Within HSE06+D3(BJ), HgNPSi in P3m1 ([11-20] axis strained by +1.5%, remaining dimensions unchanged) is found to have a calculated E_gap of 0.88 eV. Hf5N5O2 in C2/m (ε_[010] = -1.5%, uniaxial) was studied in MACE-MPA-0 (machine-learned potential), where its E(ε) − E(0) equals 3.421 meV atom⁻¹ and its axial stress under uniaxial loading (tensile positive) equals -6.356 GPa. Within AM05, fluorite-type CoSi2 (-4.5% (001) biaxial strain) (remark: without LO-TO splitting) is found to have a highest Γ-point phonon frequency of 414 1/cm. Within PBE, BiO6Sr2Ti in P4/mmm is found to have a calculated E_gap of 0.00 eV. Ni in Fm-3m (spins ferromagnetic) was studied in PBEsol, where its near-Fermi-level density of states (DOS, window half-width ≈ 0.4 eV) equals 1.581 states/eV per atom, its spin polarization around the Fermi energy equals -66.83 % and its maximum spin magnetic moment on a single atom equals 0.665 μB. Experiment gives Ni (Fm-3m) an ordered moment of 0.62 μB (for Ni, neutron scattering). Cu3LiNi3Sn in Amm2 (-2.4% (100) biaxial strain) was studied in MS2, where its near-Fermi-level density of states (DOS, window half-width ≈ 0.2 eV) equals 0.477 states/eV per atom. KLaO6Sn2 in I-42m was studied in PBEsol (remark: doubtful), where its hole eff. mass (directional harmonic avg.) equals 1.384 m0. Li6CuCl8 in Fm-3m was studied in PBE, where its calculated density equals 2.382 g/cm^3, its mean distance to the closest neighbouring atom equals 2.517 Å, its unit-cell parameter a equals 10.27 Å and its mean Cu-site bond distance (CN = 6) equals 2.458 Å. 4H-CSi (+1.2% (0001) biaxial strain) was studied in r²SCAN, where its calculated lowest direct bandgap equals 3.820 eV. In experiments on unstrained CSi (cubic, F-43m), the smallest direct gap is 6.0 eV (300 K). Within PBEsol, Co3Pd3In2Bi2 in Pmm2 (+1% biaxial strain in the (010) plane) is found to have a near-Fermi-level density of states (DOS, window half-width ≈ 0.2 eV) of 0.785 states/eV per atom, a spin polarization around the Fermi energy of -27.46 %, a maximum spin magnetic moment on a single atom of 1.361 μB, an E(ε) − E(0) of 2.864 meV atom⁻¹ and a half-trace of the in-plane stress tensor (compression negative) of 2.547 GPa. Si2N2O in Cmc21 (-3% biaxial strain in the (001) plane) was studied in HSE06@PBE, where its calculated E_gap equals 7.10 eV. Within GW (G0W0 from PBE), AlN2Sc in R3m is found to have a calculated E_gap of 4.11 eV. Cd6S3Se2Te in Cm (-1.5% uniaxial strain along [001], other dimensions held) was studied in HSE06@PBE, where its calculated lowest direct bandgap equals 1.359 eV. beta-Si2Sr in I41/amd was studied in r²SCAN, where its V/N equals 22.8 A^3/atom. As measured, Si2Sr (I41/amd) has a volume of 22.63 Å³/atom (diffraction). Within r²SCAN, B2Mo in P6/mmm (keeping the VB2 lattice) is found to have a c13 of 389.9 GPa, a c33 of 710.1 GPa, a c44 of 271.5 GPa, a ν_H of 0.293, a longitudinal acoustic velocity (polycrystalline average) of 9.896 km/s and a transverse acoustic velocity v_T in polycrystalline form of 5.354 km/s. orthorhombic MgN2Si ([010] axis strained by +2.4%, remaining dimensions unchanged) was studied in PBEsol, where its lowest zone-centre optic mode frequency (negative when imaginary) equals 213.7 1/cm.